Computed values

r²SCAN gives Zn4GaAlAs2Se4 (C2) a magnetization M of 0.00 μB per atom. G0W0 with spin-orbit coupling gives SeO2 (Ama2) a computed band gap of 5.63 eV. r²SCAN predicts that Ag2Au3Sc5O10 (Cmcm) has a bulk modulus B0 of 143 GPa. a hybrid's calculation of manganese's light (HSE06 ΔSCF on r2SCAN+U's structure, scaled to measurement) predicts that SrLaMgSbO6 (P21) has an Eem(Mn²⁺) of 1.89 eV. HSE06 gives Cu2SiO3 (P212121) a magnetization M of 0.00 μB per atom. a learned potential, on slabs that it relaxed and DFT didn't predicts that GeTa2O6 (C2/c) has an average surface energy of the equilibrium crystal shape from slabs relaxed with a machine-learned potential rather than DFT of 0.86 J/m², a percentage area of the dominant form in the equilibrium habit, from slabs optimised with a machine-learned interatomic potential and not DFT of 44 %, a flatness of the equilibrium crystal shape from slabs relaxed with a machine-learning potential rather than DFT of 1.86, a Wulff shape elongation (MLIP-relaxed slabs, no DFT relaxation) of 1.08 and a Wulff particle sphericity Ψ (surface slabs relaxed by a machine-learning force field, not DFT) of 0.84. r²SCAN predicts that Ni21B20 (C2/m) has a magnetization M of 0.00 μB per atom. r²SCAN predicts that a LaRu2SnN(131) slab (Cmcm) has a work function Φ of 3.73 eV. optB86b-vdW predicts that GaGeS (R-3m) has a ΔEf of -0.40 eV atom⁻¹. HSE06 gives Y11AgNb3IO28 (P2) a ΔEf of -3.06 eV atom⁻¹. r²SCAN gives Zr20Sb12N3Br (P-31m) a bulk modulus B0 of 113 GPa. r²SCAN predicts that the point defect He_i in LuIr2Ge2 (P4/nmm) (remark: in a cell of 20 atoms) has a binding energy of a single interstitial He atom of -2.00 eV and a relaxation volume of one He interstitial of 5.6 Å³. r2SCAN+rVV10 predicts that a skutterudite Sn3Ir2Te3(10-11) slab has a surface energy per unit area of 1.04 J/m². r²SCAN gives LuIn3O6 (Ia-3) a ΔEf of -2.32 eV atom⁻¹. HSE06 gives Mg7Cu8CdP8 (P-4m2) a computed Eg (with SOC) of 1.23 eV. r²SCAN predicts that Ta2Co5Ni (Amm2) has a magnetization M of 0.36 μB per atom. r2SCAN+rVV10 predicts that a PaOBr3(20-3) slab (C2/m) has a surface energy per unit area of 0.13 J/m². the study of a defect (r2SCAN+rVV10, against HSE06's band edges, with one trapped carrier's self-interaction removed) predicts that the point defect Sb_Te in hexagonal CdTe has a defect formation energy at mid-gap under the most favorable growth conditions of 0.62 eV. an estimate of Ce³⁺'s light (r2SCAN+U ΔSCF and a learned potential's force constants, scaled to measurement) predicts that CaZn(SO4)2 (C2/m) (site: Zn) has an est. Ce(III) 5d-to-4f transition energy in emission of 3.84 eV. r2SCANh gives Zn3Be8SiTe12 (P1) a computed band gap of 1.05 eV. r²SCAN gives Ti2CuSb3 (P-4m2) a bulk modulus B0 of 101 GPa. r2SCAN0 gives BaBeH2F2 (Pnma) a magnetization M of 0.00 μB per atom. r2SCAN+rVV10 gives Nb3V5O20 (P4) a ΔEf of -2.67 eV atom⁻¹. PBEsol predicts that Ba4Bi3 (I-43d) has a magnetization M of 0.00 μB per atom. r2SCAN+rVV10 predicts that cubic perovskite BaGeO3 has a volume of 11.9 A^3/atom. r2SCAN+rVV10 predicts that NaYSnO4 (Pnma) has a bulk modulus B0 of 145 GPa. r2SCAN+U predicts that Fe12SbO4(PO4)7 (P1) has a ΔEf of -2.06 eV atom⁻¹. r²SCAN predicts that an ordered W0.5Mo0.5O3(010) slab (Pc) has an E_vac − E_VBM of 8.29 eV. r²SCAN gives half-Heusler HfPtGe (F-43m) a shear modulus of 67.9 GPa and an elastic modulus of 179 GPa. PBEsol predicts that CdB14As4P12 (P-42m) has a magnetization M of 0.00 μB per atom. the study of adsorption in HSE06+D4 (starting from r2SCAN's structures) gives an YTh2CN2(01-12) slab (P-3m1) an adsorption energy of hydrogen from HSE06 with the D4 dispersion correction of -0.65 eV, an adsorption energy of nitrogen from HSE06 with the D4 dispersion correction of -1.77 eV and a difference in adsorption energies ΔE_ads(H) − ΔE_ads(N) from D4-corrected HSE06 of 1.12 eV. HSE06 predicts that BaGaI3 (Pnma) has a magnetization M of 0.00 μB per atom.